{"formula": "PtNi3Al4", "sg": "Im-3m", "xc": "HISS", "ν_VRH": 0.320, "polycrystalline longitudinal sound velocity [km/s]": 5.966, "transverse wave speed cT in a polycrystalline solid [km/s]": 3.073, "Debye temperature from elastic constants [K]": 442.4}
{"formula": "cubic SnSe", "sg": "Pm-3m, No. 221", "case": "on the lattice of SnTe", "xc": "HSE12", "calculated electronic band gap [eV]": 0.0, "expt.": "unstrained SnSe (orthorhombic Pnma layered): band gap = 0.94 eV (powder, 300 K, diffuse reflectance)"}